Computed values

* CSe2 (Cmce): r2SCAN+D3(BJ) volume 29 Å³/atom
* TlSe-type InGaSe2, +2.4% uniaxial strain along [110]: HISS calculated smallest direct gap 0.481 eV, energy relative to the unstrained cell 1.546 meV/atom, uniaxial stress, positive in tension 0.788 GPa
* InAlP2 (P-4m2): HSE06@PBE calculated smallest direct gap 2.484 eV; vs lab value: In0.5Al0.5P (zincblende random alloy, F-43m): smallest direct gap = 2.6 eV (film, low-temperature optical absorption)
* ReFeCoGe (F-43m): r2SCAN+rVV10 energy of formation 0.2 eV/atom
* MgScBi (P4/nmm): PET-OMat-S (machine-learned potential) shear modulus (Hill average) 23.11 GPa, Young's modulus (Hill average) 58.32 GPa, elastic constant C11 64.02 GPa, elastic constant C12 17.20 GPa, elastic constant C13 30.08 GPa, elastic constant C33 99.51 GPa
* In2Ga2SSe3 (Pm), -3.6% biaxial strain in the (001) plane, other dimensions held: N12-SX calculated band gap 2.2 eV
* YbFe2Ge2 (I4/mmm), no spin: r2SCAN+rVV10 volume 16 Å³/atom
* CdS (P42/mnm): PBEsol volume 26 Å³/atom; vs lab value: CdS (F-43m): volume = 24.81 Å³/atom (diffraction)
* Ir3Zn4 (R-3m): HSE06 energy of formation -0.1 eV/atom
* ZrSe (P63/mmc): PBEsol calculated band gap 0.0 eV
* Ba2AgIn2O6 (C2/m): r2SCAN calculated band gap 0.0 eV
* NpPd2Ge2 (I4/mmm): BEEF-vdW volume 19 Å³/atom
* Ti4Ru6Bi2SbAs (Cm): PBEsol (remark: doubtful: the gap is so narrow that the bands may be inverted) hole mass (harmonic mean over directions) 0.562 m_e
* C6H8N2 (P21/c): LDA (remark: doubtful: it includes the strain energy of another functional's geometry) energy of formation -0.1 eV/atom
* WSeTe (P63mc): r2SCAN+D3(BJ) volume 23 Å³/atom
* Nb2C (P-3m1), -1% biaxial strain in the (11-20) plane: HSEsol density of states within about 0.2 eV of the Fermi level 0.234 states/eV per atom, mean Fermi velocity 3.960 10⁵ m/s, energy relative to the unstrained cell 4.180 meV/atom, mean in-plane stress, positive in tension -5.191 GPa
* Ti5Co2 (C2/c), at 15 GPa: PBEsol volume 13 Å³/atom
* B2Al3As4Sb (Imm2): TASK (remark: doubtful) hole mass (harmonic mean over directions) 0.349 m_e
* Sc5Ni4Ga (P4/mmm): PET-OMat-S (machine-learned potential) energy of formation -0.5 eV/atom
* FeMn3Pd3 (P1): r2SCAN density of states within about 0.4 eV of the Fermi level 0.706 states/eV per atom, largest spin moment on one atom 3.950 μB
* paraguanajuatite (Bi2Se3), -1.5% uniaxial strain along [1-100]: r2SCAN+D3(BJ) energy relative to the unstrained cell 1.349 meV/atom, uniaxial stress, positive in tension -0.970 GPa
* LaPdZn (Pnma), -1% uniaxial strain along [001]: BEEF-vdW density of states within about 0.4 eV of the Fermi level 0.698 states/eV per atom
* HfS2 (Fd-3m): rev-vdW-DF2 volume 22 Å³/atom
* Ti3Fe2Pt (P4/mmm): rSCAN density of states within about 0.2 eV of the Fermi level 0.586 states/eV per atom